Calculated properties

Compound, Symmetry, System, Functional, Remark, Result, lab value
CuSCN (cuprous thiocyanate), "Pbca, No. 61", at the r2SCAN geometry, PBEsol with ACBN0's U's, -, calculated band gap 2.89 eV, "CuSCN (beta, hexagonal (rhombohedral), R3m): band gap 3.6 eV (powder, UV-visible absorption)"
As2Na2OTi2, "I4/mmm, No. 139", -, HSEsol, -, lattice constant a 4.022 Å; lattice constant c 15.155 Å, "a = 4.081, c = 15.331 Å (anti-K2NiF4 type, 310 K, powder neutron diffraction)"
AsCs3Nb2Se11, "Cc, No. 9", geometry: r2SCAN-rVV10, B3LYP, -, calculated band gap 2.33 eV, -
antifluorite dimagnesium plumbide, -, at the r2SCAN geometry, hybrid DFT (HSE06), -, calculated band gap 0.17 eV, -
chalcopyrite zinc germanium diphosphide, -, -, PBE0, -, calculated least direct gap 2.71 eV, "smallest direct gap 2.37 eV (chalcopyrite, 298 K)"
α-manganese(II) molybdate, -, -, hybrid DFT (HSE06), -, lattice constant a 10.529 Å; lattice constant b 9.563 Å; lattice constant c 7.157 Å; cell angle β 105.78 degrees, "a = 10.469, b = 9.516, c = 7.143 Å (single crystal, single-crystal X-ray diffraction, on the paper's own axes)"
Cl5Pb2Rb, "P2_1/c, No. 14", -, PBE+D3, -, formation energy -1.54 eV per atom, -
GaY, "Cmcm, No. 63", -, rVV10, -, magnetic moment 0.00 μB per atom, -
low-barium disilicate, -, -, DFT (LDA), -, calculated band gap 4.86 eV, -
α-titanium aluminium carbide 312, -, -, optB88-vdW, "the same as without the splitting, since it is a metal in optB88-vdW", highest phonon at Γ with LO-TO splitting 655 cm⁻¹, -
A15 Cr3Ga, Pm-3n, -, DFT (r2SCAN), -, cohesive energy 3.32 eV per atom, -
C15 LaRu2, -, -, vdW-DF2, -, lattice constant a 7.945 Å, "a = 7.702 Å (cubic Laves phase, MgCu2 type)"
Pb3BiV3O12, Cc, -, HSEsol, -, calculated least direct gap 3.87 eV, -
beta-nickel monoaluminide, -, -, BEEF-vdW, -, formation energy -0.66 eV per atom, formation enthalpy -132.6 kJ/mol (solution calorimetry)
jamesonite (FePb4S14Sb6), -, -, hybrid DFT (HSE06), -, calculated least direct gap 2.01 eV, -
BBi3O9Te, "P6_3, No. 173", -, PBE0, -, formation energy -1.42 eV per atom, -
AlCu2Mn Heusler alloy, "Fm-3m, No. 225", -, DFT-PBEsol, -, spin moment of Mn 3.24 μB, "ordered moment 4 μB (Heusler, for Mn)"
BaFe2Se3, Pnma, -, HSEsol, -, volume 24.7 Å³ per atom, "volume 25.21 Å³/atom (300 K, diffraction)"
HoVO4, I41/amd, -, vdW-DF-cx, -, bulk modulus 143 GPa, "bulk modulus 143 GPa (powder, high-pressure X-ray diffraction in argon)"
EuGeKS4, "P2_1, No. 4", -, r²SCAN0, -, lattice constant a 6.584 Å; lattice constant b 6.717 Å; lattice constant c 8.615 Å; cell angle β 107.17 degrees, -
Tl3AsSe3 (thallium arsenic selenide), "R3m, No. 160", -, AM05, from a calculation that gave no moduli, elastic constant C11 17.7 GPa; elastic constant C12 16.5 GPa; elastic constant C13 13.8 GPa; elastic constant C33 19.8 GPa; elastic constant C44 4.0 GPa; elastic constant C66 0.6 GPa, "C11 33.9 GPa (acoustic velocity), C33 37.2 GPa (acoustic velocity), C44 8.15 GPa (acoustic velocity)"
BaIn2La2Se7, "Pbam, No. 55", -, r²SCAN+rVV10, -, cohesive energy 4.63 eV per atom, -
MnAl2O4 spinel, Fd-3m, -, RPBE, -, formation energy -2.40 eV per atom, formation enthalpy -2100 kJ/mol (298 K)
zinc-blende ZnS, "F-43m, No. 216", at the r2SCAN geometry, hybrid DFT (HSE06), "on the structure from r²SCAN, of the electrons alone, at long wavelengths", refractive index 2.27; birefringence 0.000, "refractive index 2.4 (cubic, at 632 nm, 298 K); ZnS (wurtzite, P63mc): size of the birefringence 0.02"
AuI (aurous iodide), "P4_2/ncm, No. 138", -, rVV10, -, formation energy -0.02 eV per atom, formation enthalpy 0 eV/atom (298 K)
CuCrO2 (copper(I) chromite), "R-3m, No. 166", -, DFT (LDA), -, lattice constant a 2.808 Å; lattice constant c 17.308 Å, "a = 2.977, c = 17.111 Å (delafossite)"
Rb2CO3, P21/c, -, PBE+D3, -, lattice constant a 5.908 Å; lattice constant b 10.152 Å; lattice constant c 7.337 Å; cell angle β 97.98 degrees, -
ZrW2O8, P213, -, r²SCANh, -, calculated least direct gap 5.12 eV, band gap 4.0 eV (powder)
lithium strontium hexafluoroaluminate (LiSAF), -, -, hybrid DFT (HSE06), -, bulk modulus 63 GPa, -
CdEuGeSe4, "Ama2, No. 40", -, DFT-PBEsol, -, spin moment of Eu 6.72 μB, -
zinc-blende mercury(II) telluride, -, -, revTPSS, without LO-TO splitting, highest zone-center phonon 98 cm⁻¹, "HgTe (zinc blende, F-43m): highest zone-centre phonon 116 cm⁻¹ (film, 1.5 K, resonant Raman scattering)"
YbCd6, I23, -, r²SCAN+D3, -, formation energy -0.24 eV per atom, -